Ag1 Ca1 Sr2 (No. 99) | r²SCAN+rVV10 | formation energy per atom: -0.10 eV atom⁻¹
Au1 Ni2 Sn1 (No. 225) | GGA-PBEsol (remark: without LO-TO splitting) | top zone-centre optical mode: 199 cm-1
Li3NbO4 (I4/mmm), +0.75% biaxial strain in the (110) plane | DFT-LDA | V/N: 8.6 Å³/atom [experiment: unstrained Li3NbO4 (C2/m): volume = 9.48 Å³/atom (300 K, diffraction)]
ordered Cd0.25Hg0.5Zn0.25Te (No. 6) | r²SCAN | ρ_calc: 6.732 g/cc | average nearest-neighbour interatomic distance: 2.747 Å | cell parameter a: 7.492 Å | lattice parameter b: 4.547 Å | c: 7.888 Å | β angle of the conventional unit cell: 90.04 deg
ordered Cs0.2K0.8H (No. 12) | PET-MAD-S 1.6 (machine-learned potential) | V/N: 24.4 Å³/atom
Au6 In1 Sn1 (No. 225) | GGA-PBEsol | min. optical phonon freq. at Γ (imag. as negative): 34.43 cm-1
Ca2 La1 O6 Ta1 (No. 148) | M11 | calculated band-gap energy: 10.58 eV
hafnium nitride (HfN) (No. 194) | PET-OMat-S (machine-learned potential) | formation energy per atom: -1.77 eV atom⁻¹ [experiment: HfN (Fm-3m): formation enthalpy = -374 kJ/mol (298 K)]